Benchmark for antiperovskite Ca3SnO

### Volume
| source | value | notes |
|---|---|---|
| PBE0 | 22.55 Å³/atom | calculated |
| AFQMC on the volume (with the RPA's size correction and r2SCAN's curve) | 22.35 Å³/atom | calculated |
| AM05+SOC | 22 Å³/atom | calculated |
| r2SCAN | 22.35 Å³/atom | calculated |
| PET-MAD-S 1.6 (machine-learned potential) | 22.4 Å³/atom | calculated |
| HSE06 | 22.5 Å³/atom | calculated |
| r2SCAN50 | 22.24 Å³/atom | calculated |
| PBEsol+D3 | 21.37 Å³/atom | calculated |
| r2SCANh | 22.35 Å³/atom | calculated |
| PBEsol | 21.84 Å³/atom | calculated |
| SevenNet-0 (machine-learned potential) | 22.71 Å³/atom | calculated |
| vdW-DF2 | 23.51 Å³/atom | calculated |
| LDA | 20.84 Å³/atom | calculated |
| PBE | 22.73 Å³/atom | calculated |
| lab | 22.59 Å³/atom | diffraction |

### Lattice constant a
| source | value | notes |
|---|---|---|
| PBEsol | 4.779 Å | calculated |
| r2SCAN | 4.826 Å | calculated |
| PBE | 4.848 Å | calculated |
| HSE06 | 4.832 Å | calculated |
| lab | 4.827 Å | single crystal, 295 K, single-crystal X-ray diffraction |
| lab | 4.83 Å | cubic antiperovskite |
| lab | 4.834 Å | diffraction |